Calculations on MoSi2-type CuHf₂ with DFT (LDA) yield an average DOS within approximately ±0.4 eV of the Fermi level of 0.558 states/eV per atom. With MACE-MPA-0 (machine-learned potential), we obtain for AgTe₂Se [I4/mmm] an elastic Debye temperature θD of 188.7 K. With rigid-ion Morse (force field), we obtain for the (001) surface plane of Al₄GeO₈ [C2/m] (22.8 Å thick film) a surface energy of 2.42 J m-2. Calculations on a vanadium atom occupying a Cr lattice site in CrO₃ (chromium oxide) [Ama2] (site fraction 1/8) with vdW-DF2 yield a calculated largest gap near EF of 1.282 eV and a calculated E_gap (HOMO-LUMO) of 0.638 eV. Experimentally, undoped CrO3 (Ama2) has a band gap of 2.0 eV. Calculations on a Hg_Cu center in Cu₂ZnSnSe₄ (copper zinc tin selenide) [I-42m] (site fraction 1/8) with vdW-DF-cx yield a calculated largest gap near EF of 0.297 eV and a calculated E_gap (HOMO-LUMO) of 0.000 eV. Experimentally, undoped Cu2ZnSnSe4 (tetragonal (kesterite or stannite), I-4) has a band gap of 0.95 eV (300 K, spectroscopic ellipsometry). With DFT-PBEsol, we obtain for In₂AlSc₄YN₈ [Pm] a directionally averaged hole effective mass (harmonic mean) of 0.452 m₀ and an enthalpy of mixing ΔH_mix from the Pm end members YSc₄In₃N₈ and YSc₄Al₃N₈ of 10.42 meV/atom. With PET-OMAD-S (machine-learned potential), we obtain for the (001) surface of ScAlO3 perovskite [Pnma] (7.5 Å film) a surface energy of 1.77 J m-2. Calculations on a neutral Se vacancy in SnSSe [P63mc] (under +1.6% of biaxial strain in the (0001) plane (on the ordered crystal's own axes), 24-atom cell, from the pure elements) with PBE+D3(BJ) yield an E_f of 1.38 eV. Calculations on the (100) surface plane of TiIrSi₂ (titanium iridium silicide) [Pmn2₁] (7.8 Å thick film) with DFT-PBE yield an average DOS within approximately ±0.2 eV of the Fermi level of 0.573 states/eV per atom. Calculations on In₃P₂As [Cm] with GFN1-xTB (tight binding) yield a Hill-averaged shear modulus GH of 21.72 GPa, a Hill Young's modulus EH of 58.41 GPa, a polycrystalline Poisson's ratio ν (Hill average) of 0.344, a theoretical Vickers hardness (Hv, empirical model) of 3.280 GPa, an aggregate compressional wave velocity VP of 4.311 km s⁻¹ and a polycrystalline transverse sound velocity of 2.100 km s⁻¹. Calculations on the (100) surface of LaCuOSe [P4/nmm] (8.0 Å film) with vdW-DF-C09 yield a VBM depth below vacuum of 3.79 eV. Calculations on a neutral V_Ga center in Cu₂GaAlSe₄ (copper gallium aluminum selenide) [I-4] (40-atom supercell, elemental reference states) with r²SCAN+D3(BJ)-ATM (remark: doubtful: it includes the strain energy of another functional's geometry) yield an E_f of 2.82 eV. Calculations on the (001) surface plane of B1 CaSe (14.7 Å thick film) with DFT-r2SCAN yield a mean nearest-neighbor separation of 2.943 Å, a separation of the film's two opposite outermost atomic planes of 11.99 Å and a minimum nearest-neighbour distance of 2.901 Å. With DFT-PBE, we obtain for the (010) surface plane of RhCoAs (rhodium cobalt arsenide) [Pnma] (5.7 Å thick film) a total magnetic moment per atom of 0.31 μB/atom. With DFT (LDA), we obtain for the (100) surface plane of GaAlAs₂ (gallium aluminum arsenide) [Pmn2₁] (8.0 Å thick film) a VBM depth below vacuum of 5.38 eV. Calculations on the (110) surface plane of TiNbC₂ (titanium niobium carbide) [P4/mmm] (4.4 Å thick film) with DFT-PBEsol yield a mean nearest-neighbor separation of 2.127 Å, a separation of the film's two opposite outermost atomic planes of 2.246 Å and a minimum nearest-neighbour distance of 2.126 Å. Calculations on the (001) surface plane of B1 ScN (6.8 Å thick film) with DFT-PBE yield a VBM depth below vacuum of 3.51 eV. Calculations on GeZrO₄ [P2₁/m] with DFT-PBE yield a minimum nearest-neighbour distance of 1.786 Å. Calculations on the (11-20) surface plane of LiAg₂Cl₂Br [P3m1] (3.8 Å thick film) with DFT-PBEsol yield an EA of 3.65 eV. Calculations on the (010) surface plane of TiPdSi₂ (titanium palladium silicide) [Pmc2₁] (9.5 Å thick film) with PET-OMAD-S (machine-learned potential) yield a surface energy of 1.46 J m-2. With DFT-PBE, we obtain for a neutral Oᵢ center in Sn₃SiO₈ [Cmmm] (24-atom supercell, elemental reference states) an E_f of 1.82 eV. With DFT (LDA), we obtain for a neutral V_O center (next to 2 Li) in LiBiO₂ (lithium bismuth oxide) [Pmm2] (+4.5% biaxial epitaxial strain on (100) (ordered-phase indexing), 32-atom simulation cell, elemental phases as reference) (remark: doubtful: it includes the strain energy of another functional's geometry) an E_f of 4.20 eV. Calculations on CoPt₂CuAl₈ intermetallic [Cmmm] with PET-OMat-S (machine-learned potential) yield a V/N of 16.7 Å³ per atom. Calculations on a (100)-oriented film of TaGa₂Al intermetallic (≈8 Å thick, Al → Sn substitution at the outermost Al sites) with DFT-PBE yield a calculated band gap of 0.00 eV.